DFT results

According to DFT (PBEsol), pyrochlore lanthanum stannate (-4.5% equibiaxial strain in (001)) has an atomic volume of 13 Å³/atom.
According to DFT (PBEsol), hexagonal hafnium diboride (+1.6% uniaxial deformation along [0001]) has a calculated VBM–CBM gap of 0.0 eV. When unstrained HfB2 (P6/mmm) is measured, the band gap is 0 eV (a metal, no gap).
At the DFT (r2SCAN) level, tetragonal palladium monoxide shows a cell parameter a of 3.055 Å, a c-axis lattice parameter of 5.372 Å, a ρ of 8.106 g/cc, a ⟨dNN⟩ of 2.034 Å and a minimum nearest-neighbour distance for Pd of 2.034 Å. Measurements on PdO (P42/mmc) find a = 3.047, c = 5.343 Å (tetragonal, 293 K) and a density of 8.31 g/cm³.
According to SevenNet-0 (machine-learned potential), monoclinic Hg3 Mg1 S8 Zn4 in Pm, No. 6 (+0.75% uniaxial deformation along [100]) has an energy difference ΔE with respect to the unstrained lattice of 0.223 meV/atom and a uniaxial stress (tension positive) of 0.416 GPa.
According to DFT (r2SCAN), orthorhombic Hf1 N1 Ti1 in Pmn2_1, No. 31 (remark: doubtful: it includes the strain energy of another functional's geometry) has an E_f of -1.4 eV atom⁻¹.
According to DFT (r2SCAN), tetragonal In1 K1 Te2 in I4/mcm, No. 140 (fixed TlInTe2 cell) has a ⟨dNN⟩ of 3.029 Å and an average distance from the K site to its 10 nearest neighbors of 3.667 Å.
According to rVV10, trigonal Mo2 Se1 Te3 in P3m1, No. 156 has a cell parameter a of 3.537 Å, a c-axis lattice parameter of 13.95 Å, a ρ of 7.184 g/cc, a ⟨dNN⟩ of 2.704 Å, a shortest Se–neighbor distance in the first coordination shell of 2.602 Å and a longest Se–X distance (X = first-shell neighbor) of 2.602 Å.
According to DFT (PBEsol), monoclinic Pt1 Te4 V1 in P2/m, No. 10 (+1.2% equibiaxial strain in (001)) has a magnetization M of 0.3 μB per atom.
At the TPSS level, hexagonal Ga1 Lu1 O3 in P6_3/mmc, No. 194 (-0.5% equibiaxial strain in (0001)) shows a calculated min. direct gap of 3.012 eV.
According to DFT (PBE), trigonal Cr2 Si1 in P-3m1, No. 164 (-2.4% equibiaxial strain in (11-20)) (remark: doubtful) has a magnetization M of 0.5 μB per atom.
According to DFT (PBEsol), Mg2Zn2STe3 in Pm (-0.8% biaxial strain in the (001) plane) has an effective mass of electrons of 0.13 m_e.
According to PBE+U, hexagonal F1 Li8 Ni1 O5 in P6_3, No. 173 has a cell parameter a of 5.539 Å and a c-axis lattice parameter of 10.87 Å.
According to PET-MAD-S 1.6 (machine-learned potential), cubic perovskite CaSnO3 in Pm-3m has an atomic volume of 13 Å³/atom. Experimentally, it has a volume of 10.97 Å³/atom (diffraction).
At the DFT (PBE) level, Zr4ZnAlC2 in P-6m2 shows an E_f of -0.6 eV atom⁻¹.
At the PBE+D3(BJ) level, orthorhombic Mg1 O3 Zn2 in Cmc2_1, No. 36 (-3% equibiaxial strain in (001)) (remark: doubtful) shows a harmonic average of the effective mass of holes over crystal directions of 0.780 m_e.
At the PBE+U level, monoclinic Gd1 Mo1 O6 Sr2 in P2_1/c, No. 14 shows an atomic volume of 15 Å³/atom.
According to DFT (PBE), Al6PAs5 in Pm has a harmonic average of the effective mass of holes over crystal directions of 0.259 m_e.
At the MS2 level, trigonal Cd1 Mg3 Se6 Zn2 in P3m1, No. 156 shows a harmonic average of the effective mass of holes over crystal directions of 0.506 m_e.
According to DFT (r2SCAN), monoclinic Ge4 Se1 Sn4 Te7 in Cm, No. 8 has a shortest Se–neighbor distance in the first coordination shell of 2.571 Å and a longest Se–X distance (X = first-shell neighbor) of 3.334 Å.
At the PBE+D3(BJ) level, tetragonal Cd1 O2 Sn1 in P4/nmm, No. 129 shows an effective mass of electrons of 0.59 m_e.
At the DFT (PBE) level, a two-dimensional (2D) nanosheet of Mo1 O6 W1 (both in-plane lattice constants changed by -1.5%) (remark: doubtful) shows an ionization potential (IP) of 8.1 eV.
At the DFT (r2SCAN) level, cubic Hf1 O6 Pb1 Sr2 in Fm-3m, No. 225 (under an applied pressure of 3 GPa) shows an atomic volume of 14 Å³/atom.
At the DFT (LDA) level, trigonal C2 Hf1 Si1 in P3m1, No. 156 (fixed TiSiC2 cell) shows a calculated VBM–CBM gap of 1.1 eV.
According to DFT (PBEsol), zinc-blende aluminium phosphide (+0.8% uniaxial deformation along [110]) has a ρ of 2.346 g/cc, a ⟨dNN⟩ of 2.368 Å, a shortest Al–neighbor distance in the first coordination shell of 2.368 Å, a longest Al–X distance (X = first-shell neighbor) of 2.373 Å and an average strain perpendicular to the loading direction of -0.212 %. When unstrained AlP (cubic, F-43m) is measured, the density is 2.4 g/cm³ (300 K).